Calculated properties

Within BEEF-vdW, a neutral Cu vacancy (next to 10 Cu and 2 Ni) in Ni2Cu7 in P-31m (27-atom cell) is found to have an average DOS within approximately ±0.4 eV of the Fermi level of 0.583 states/eV per atom.

Within PBEsol, a MgHfNi₂Bi₂(110) slab in I4̄2d (film 4.4 angstroms in thickness) (remark: doubtful: the gap is so narrow that the bands may be crossed or inverted) is found to have a calculated Eg of 0.1 eV.

a Sr₅CaZn₆(100) slab in Cmmm (film 8.0 angstroms in thickness) was studied in AM05, where its work function Φ equals 1.4 eV.

An iridium-on-niobium substitution (IrNb) in Ba₂LaNbO₆ in C2/m (1/4 substitution) was studied in PET-OMat-S (machine-learned potential), where its substitution energy E_sub equals 6.9 eV.

A tin-on-phosphorus substitution (SnP) (site 4 of 5) in In₄Al₂NP₅ in Pm (1/10 substitution) was studied in HSE06, where its calculated electronic gap between occupied and empty levels equals 0.000 eV.

Within LDA, a SrW₂O₆(010) slab in C2/m (film 4.4 angstroms in thickness) is found to have a calculated minimum direct energy gap of 2.689 eV.

Within HSE06, a neutral arsenic vacancy defect (VAs) (site 1 of 3) in In₇As₅Sb₂ in Immm (28-atom host supercell) is found to have an average DOS within approximately ±0.4 eV of the Fermi level of 0.339 states/eV per atom.

A neutral barium vacancy defect (VBa) in Ba₂SrHf₂O₇ in I4/mmm (24-atom host supercell) was studied in PBEsol, where its calculated largest eigenvalue gap in the neighborhood of the Fermi level equals 3.715 eV and its calculated electronic gap between occupied and empty levels equals 0.000 eV.

Within PBEsol, a MnIr₄(110) slab in I4/m (film 12.7 angstroms in thickness) (remark: not the ground state) is found to have an average DOS within approximately ±0.2 eV of the Fermi level of 1.085 states/eV per atom, a degree of spin polarisation around EF of 12.46 % and a highest spin moment of any atom of 2.696 μB.

Within r²SCAN, BaGeTe3 in P-1 (remark: doubtful: it relaxed to a cell whose proportions differ from the given one's by over 8%) is found to have a calculated Eg of 0.9 eV.

Within LDA, ordered PbSe₀.₂₅Te₀.₅S₀.₂₅ in Cmmm is found to have a calculated Eg of 0.0 eV.

a Ru₂CuAl₃(100) slab in P4/nmm (film 4.2 angstroms in thickness) was studied in r2SCAN+SOC, where its work function Φ equals 4.6 eV.

a Cs₅CuAs₂(101̄0) slab in R3̄m (film 8.8 angstroms in thickness) was studied in HSE06, where its work function Φ equals 1.6 eV.

Rb₂VF₂Br₄ in I4/mmm was studied in PBEsol, where its atomic volume equals 29 A^3/atom.

The (0001) surface of hexagonal K3Bi in P63/mmc (16.3 Å film) was studied in MS1, where its calculated Eg equals 0.4 eV.

A phosphorus-on-carbon substitution (PC) in TiNb₃CN₃ in Pm3̄m (1/4 substitution) was studied in PET-OMAD-S (machine-learned potential), where its substitution energy E_sub equals 1.5 eV.

a Sr₂Pd₂In₃(001) slab in C2/m (film 20.9 angstroms in thickness) was studied in r²SCAN, where its work function Φ equals 3.7 eV.

Within r2SCAN+D3(BJ), a HfTaAg(100) slab in P4/nmm (film 13.5 angstroms in thickness) is found to have an average DOS within approximately ±0.2 eV of the Fermi level of 0.900 states/eV per atom.

Within PET-OMat-S (machine-learned potential), Sc₂Co₃Ga in P6₃/mmc is found to have a Hill-averaged shear modulus GH of 42.27 GPa, an E_Hill of 114.0 GPa, a stiffness matrix element C11 of 203.1 GPa, a stiffness matrix element C12 of 91.88 GPa, a stiffness matrix element C13 of 90.53 GPa and a stiffness matrix element C33 of 179.1 GPa.

Within PBEsol, NbPtCu₄ in F4̄3m (remark: doubtful: the average over energy may be far from the value at the Fermi level itself, and can even change the other way) is found to have an average DOS within approximately ±0.4 eV of the Fermi level of 0.488 states/eV per atom.

Within PBEsol, a palladium-on-silver substitution (PdAg) (site 1 of 3) in ordered SrAg₂Sn₀.₅Ge₁.₅ in C222 (1/12 substitution) is found to have a substitution energy E_sub of -0.8 eV.

A neutral Ag-on-In antisite (next to 3 Ag, 3 Au, 3 In and 2 Ni) in NiAuAgIn2 in P3m1 (30-atom cell) was studied in N12, where its average DOS within approximately ±0.4 eV of the Fermi level equals 0.479 states/eV per atom.

When undoped InSe (P-6m2) is measured, the band gap is 1.31 eV (4 K, near-band-edge photoluminescence peak). Al substituting for In (site 2 of 2) in epsilon-InSe in P-6m2 (1 in 16) was studied in r2SCAN+rVV10, where its calculated largest eigenvalue gap in the neighborhood of the Fermi level equals 0.893 eV and its calculated electronic gap between occupied and empty levels equals 0.893 eV.

Within HSE06, FeCoSn₄ in I422 is found to have an average DOS within approximately ±0.4 eV of the Fermi level of 0.315 states/eV per atom, a degree of spin polarisation around EF of 6.28 % and a highest spin moment of any atom of 2.851 μB.